orthorhombic Cl2NaO2Os (Amm2, #38) / r2SCAN meta-GGA / transparency bandwidth above the lowest plasmon energy: 0.50 eV / hyperbolic bandwidth: 2.31 eV / chroma √(a*² + b*²): 58 / CIELAB lightness: 82 / a* value: -14 / b*: 56
orthorhombic Ge4Li2O9 (Pca21, #29) / r2SCAN meta-GGA / largest principal effective mass of holes: 9.04 m0 / energy separation between the highest and second-highest valence bands at the VBM k-point: 0.08 eV / smallest vertical gap to the next band up among states near the conduction band edge: 0.57 eV / minimum energy spacing between the highest and second-highest valence bands near the band edge: 0.00 eV / magnitude of the exchange splitting of the conduction band edge: 0.00 eV / energy separation between the VBM and the opposite-spin valence band edge: 0.00 eV
Li3FeMoO5 (P-1) / derived from harmonic phonons (r²SCAN+U, with PBEsol+U's Born charges) / CV/V (r2SCAN+U, harmonic, T = 298 K): 3.46 MJ/(m³·K)
monoclinic FeKSSe (C2, #5) / r²SCAN, averaged at 300 K / average hole effective mass: 1.26 m0
rhombohedral KPt2Se3 (R-3m, #166) / r2SCAN meta-GGA / theoretical density: 7.16 g/cm³ / energy relative to competing phases: -58 meV/atom / cohesive energy of the solid: 4.05 eV/atom
orthorhombic Na2NiTe2 (Cmc21, #36) / HSE06 hybrid DFT / calculated band-gap energy: 1.43 eV
trigonal Cl4S2ScY3 (P3m1, #156) / r²SCAN+rVV10 / formation energy: -2.36 eV/atom
triclinic F3OSb (P-1, #2) / r²SCAN+rVV10 / theoretical density: 4.96 g/cm³ / energy relative to competing phases: 10 meV/atom / cohesive energy of the solid: 3.82 eV/atom
tetragonal CaCu2Si2 (I4/mmm, #139) / r2SCAN meta-GGA / spin polarization of the current (negative for minority spin): 0.0 %
orthorhombic ordered K0.5Na0.5Cl (Imma, #74) / r2SCAN meta-GGA / εs: 10.6
hexagonal AlGeLiO4 (P6422, #181) / r²SCAN+rVV10 / V/N: 13.8 Å³/atom; vs measured: AlGeLiO4 (R-3): volume = 11.98 Å³/atom (diffraction)
rhombohedral Bi2KO6Sc (R3, #146) / r2SCAN meta-GGA / V/N: 14.3 Å³/atom
rhombohedral Ag2BiS4Y (R-3m, #166) / GGA-PBE / m*_DOS,h: 3.949 m0 / energy separation between the highest and second-highest valence bands at the VBM k-point: 0.64 eV
monoclinic H2Rb2SeTe (Pm, #6) / a fit to the RPA's screening (on r²SCAN's bands) / inverse screening length: 1.14 Å⁻¹
tetragonal BaC4O4 (I4/mcm, #140) / r²SCAN+rVV10 / εs: 7.1
In7Ga3Sn (I4mm) / r2SCAN meta-GGA / theoretical density: 7.07 g/cm³ / cohesive energy of the solid: 2.53 eV/atom / density of states at the Fermi level: 0.43 per eV per atom
monoclinic HfLi4Te4 (P2/m, #10) / r2SCAN meta-GGA (remark: without LO-TO splitting) / maximum zone-center phonon frequency (no LO-TO splitting): 377 cm^-1
triclinic Cs4GeSi2Te6 (P1, #1) / r2SCAN meta-GGA / theoretical density: 4.16 g/cm³ / cohesive energy of the solid: 3.02 eV/atom
xenotime YPO4 (I41/amd) / HSE06 hybrid DFT / calculated band-gap energy: 7.86 eV; vs measured: optical gap = 8.55 eV (powder, 7 K, exciton peak in VUV luminescence excitation spectrum)
orthorhombic PPtZr (Pnma, #62), wavelength: 633, thickness: 10 / PBEsol, for the best-conducting or the mean polarisation (remark: above a zero of ε1 at 1.03 eV that is too damped to count) / Epl of the lowest plasmon mode (best-conducting or average polarization): 21.05 eV
Li2RhAl (F-43m) / phonons alone in r²SCAN, at 300 K / electron λ_mfp (300 K, r2SCAN): 13.3 nm
orthorhombic B2O6RbV (Pmn21, #31) / r2SCAN meta-GGA / εs: 9.6
BaInSbO (Pmn21) / r2SCAN meta-GGA / V/N: 28.6 Å³/atom
rhombohedral BCTi2 (R-3m, #166) / GGA-PBEsol / αK_T (PBEsol, 300 K): 2.94 MPa/K